First-principles data

Formula & Symmetry & experiment & Functional & Remark & Formation energy [eV/atom] \\
\hline
TiCoB$_{2}$ & P2$_{1}$/c, monoclinic & - & DFT-r2SCAN & - & -0.51 \\
LaFe2C2 & I4/mmm & - & DFT-r2SCAN & - & -0.12 \\
AuTlBr$_{4}$ & C2/m, monoclinic & - & RPA@r2SCAN & - & -0.55 \\
MgTaCu$_{4}$ & F$\bar{4}$3m, cubic & - & LAK & doubtful: it includes the strain energy of another functional's geometry & 0.14 \\
WFe2AuN & P4/mmm & - & mBEEF & not the ground state & -0.01 \\
Sc$_{6}$CoSe$_{2}$ & P$\bar{6}$2m, hexagonal & - & DFT-r2SCAN & - & -0.84 \\
RuCo$_{2}$NiRh$_{2}$Al$_{6}$ & Pmm2, orthorhombic & - & vdW-DF-C09 & doubtful: it includes the strain energy of another functional's geometry & -0.78 \\
TaTi$_{5}$ & P6/mmm, hexagonal & - & DFT (LDA) & doubtful: it includes the strain energy of another functional's geometry & 0.05 \\
HfWSi & P$\bar{6}$2m, hexagonal & - & optPBE-vdW & - & -0.46 \\
VW$_{3}$S$_{3}$Se$_{5}$ & P3m1, trigonal & - & HSE06+D3(BJ) & doubtful: it includes the strain energy of another functional's geometry & -0.80 \\
Pd$_{3}$Co$_{2}$AgIn$_{2}$ & R3m, rhombohedral & - & DFT-PBEsol & - & -0.03 \\
InGa$_{3}$P$_{2}$As$_{2}$ & Cm, monoclinic & - & r2SCAN+D3(BJ) & doubtful: it includes the strain energy of another functional's geometry & -0.44 \\
AgScPt$_{2}$Ga$_{2}$ & P$\bar{3}$m1, trigonal & - & RPA@r2SCAN & - & -0.75 \\
Tl$_{2}$GeClBr$_{3}$ & Immm, orthorhombic & - & rSCAN & - & -0.93 \\
TiMo$_{3}$Ge$_{8}$ & Pm, monoclinic & - & MS2 & doubtful: it includes the strain energy of another functional's geometry & -0.27 \\
CdCu$_{2}$O$_{3}$ & Pmmn, orthorhombic & - & DFT-PBEsol & - & -0.72 \\
SnMo$_{2}$Se$_{4}$Te$_{2}$ & P3m1, trigonal & - & rev-vdW-DF2 & - & -0.27 \\
SnPSe & Pnna, orthorhombic & - & PET-OMat-S (machine-learned potential) & doubtful: it includes the strain energy of another functional's geometry & -0.13 \\
Mg3LaY2Ag3 & Amm2 & - & DFT-HSE06 & doubtful: it includes the strain energy of another functional's geometry & -0.28 \\
Ti2NbSb & Ama2 & - & DFT-PBEsol & - & -0.40 \\
Ag$_{3}$TlGa$_{2}$Se$_{6}$ & C2/m, monoclinic & - & BEEF-vdW & - & -0.22 \\
Hf$_{6}$Ga$_{2}$Ge & P4/mmm, tetragonal & - & MS2 & doubtful: it includes the strain energy of another functional's geometry & 0.11 \\
Cu$_{2}$ZnSnS$_{4}$ & Ama2, orthorhombic & Cu2ZnSnS4 (I-4): formation enthalpy = -468 kJ/mol, or -0.606 eV per atom (at 298 K, by reaction calorimetry from simple sulphides) & DFT-r2SCAN & - & -0.49 \\
SnGe$_{4}$C & Cm, monoclinic & - & DFT-HSE06 & doubtful: it includes the strain energy of another functional's geometry & 0.41 \\